Calculated properties

Experiment gives PuAs (Fm-3m) a = 5.855 Å (quoted from Gorum) and a density of 10.39 g/cm³ (fcc). rock salt PuAs was studied in PBEsol, where its lattice constant a equals 5.761 Å, its density equals 11.08 g/cm³, its mean distance to the nearest neighbour equals 2.881 Å and its mean distance from As to its 6 nearest neighbours equals 2.881 Å.